{"compound": "Pb₄STe₃", "space_group": "Pm", "method": "DFT-PBEsol", "remark": "doubtful", "average electron effective mass [m_0]": 0.21}
{"compound": "NbTiO₄", "space_group": "Imm2", "method": "DFT-PBEsol", "DOS near EF (about ±0.2 eV) [states/eV per atom]": 0.613, "highest spin moment of any atom [Bohr magnetons]": 0.000}
{"compound": "NiClI", "space_group": "R3m", "method": "DFT (LDA)", "highest spin moment of any atom [Bohr magnetons]": 1.147, "isotropic shear modulus μ (Hill approximation) [GPa]": 18.46, "modulus of elasticity (Hill average) [GPa]": 47.16, "elastic stiffness coefficient c11 [GPa]": 87.03, "elastic stiffness coefficient c12 [GPa]": 29.52, "elastic stiffness coefficient c13 [GPa]": 15.93}
{"compound": "Sn3GeSi8", "space_group": "Cm", "system": "+1% uniaxial strain along [010]", "method": "DFT-PBEsol", "energy difference ΔE with respect to the unstrained lattice [meV per atom]": 0.996, "σ_uniaxial (tensile > 0) [GPa]": 1.254}
{"compound": "GaN", "system": "+3% biaxial strain in (11-20), no Poisson relaxation", "method": "GFN1-xTB (tight binding)", "energy difference ΔE with respect to the unstrained lattice [meV per atom]": 15.96, "average in-plane normal stress (+ tensile, − compressive) [GPa]": 6.114}
{"compound": "BaZnOS", "space_group": "Cmcm", "system": "-3% uniaxial strain along [100], other dimensions held", "measured": "unstrained BaZnOS (Cmcm): band gap 3.9 eV (powder, diffuse reflectance)", "method": "DFT (LDA)", "calculated Eg [eV]": 2.02}
{"compound": "MgBe₃S₂Te₂", "space_group": "R3m", "method": "DFT-PBE", "ΔHf [eV atom⁻¹]": -0.72}
{"compound": "Hg₄SSe₂Te", "space_group": "P3m1", "method": "DFT-PBEsol", "bulk modulus [GPa]": 48}
{"compound": "ZnCdTe₂", "space_group": "P3m1", "system": "-2.4% isotropic strain within the (0001) plane", "method": "PBEsol+U", "lowest Γ-point phonon frequency excluding acoustic modes (imaginary reported as negative) [cm-1]": 31.55}
{"compound": "B2NSb", "space_group": "Imm2", "system": "on the lattice of B2NAs", "method": "rev-vdW-DF2", "remark": "doubtful", "DOS near EF (about ±0.4 eV) [states/eV per atom]": 0.213}
{"compound": "Al₇Li", "space_group": "P-6m2", "method": "MACE-MPA-0 (machine-learned potential)", "bulk modulus [GPa]": 67}
{"compound": "PbO", "system": "two-dimensional structure, +3% in-plane uniaxial strain perpendicular to the shortest lattice vector", "method": "DFT-PBE", "EA [eV]": 2.00}
{"compound": "epsilon-Ag3Sn", "space_group": "Pmmn", "system": "+2.25% uniaxial strain along [100], other dimensions held", "method": "PET-OMat-S (machine-learned potential)", "energy difference ΔE with respect to the unstrained lattice [meV per atom]": 2.819, "σ_uniaxial (tensile > 0) [GPa]": 1.968}
{"compound": "Ge₃Si", "space_group": "Cm", "method": "HSE06@PBE", "calculated direct gap Eg,dir [eV]": 0.861}
{"compound": "HfTiCN", "space_group": "P4/mmm", "system": "-2% isotropic strain within the (001) plane", "method": "DFT-PBE", "cell volume per atom [Å³/atom]": 10.7}
{"compound": "NbTaB₂", "space_group": "R-3m", "method": "DFT-PBE", "cell volume per atom [Å³/atom]": 12.2}
{"compound": "La2Y2Lu2O9", "space_group": "P3m1", "system": "-1.2% uniaxial strain along [0001]", "method": "HSEsol", "calculated direct gap Eg,dir [eV]": 5.254}
{"compound": "Pb₂SSe", "space_group": "R-3m", "measured": "PbS0.5Se0.5 (alloy, Fm-3m): band gap 0.33 eV (300 K)", "method": "HSE06@PBE", "calculated Eg [eV]": 0.59}
{"compound": "CoFeLa₂O₆", "space_group": "P-1", "system": "+4.5% [100] uniaxial strain", "method": "DFT-PBEsol", "remark": "doubtful", "calculated Eg [eV]": 0.00}
{"compound": "Al₅InN₆", "space_group": "Cm", "system": "+2.4% isotropic strain within the (100) plane", "method": "revTPSS", "remark": "doubtful", "direction-averaged hole mass mh (harmonic mean) [m_0]": 1.001}
{"compound": "Mo₃TaS₈", "space_group": "P-6m2", "method": "DFT (r2SCAN)", "DOS near EF (about ±0.4 eV) [states/eV per atom]": 0.165}
{"compound": "Cd₂SSe", "space_group": "P3m1", "system": "-4.5% isotropic strain within the (0001) plane", "method": "GW (G0W0 from PBE)", "calculated direct gap Eg,dir [eV]": 1.289}
{"compound": "CaSi2", "space_group": "P4132", "measured": "CaSi2 (R-3m): density 2.5 g/cm³ (298 K)", "method": "DFT-PBEsol", "D_calc [g/cc]": 2.531, "mean nearest-neighbor separation [Å]": 2.591, "unit cell dimension a [Å]": 6.321, "avg. NN distance at the Ca site (8 neighbors) [Å]": 3.156}
{"compound": "ZrSn₂S₃Se₃", "space_group": "P3m1", "method": "PBE+D3(BJ)", "ΔHf [eV atom⁻¹]": -0.79}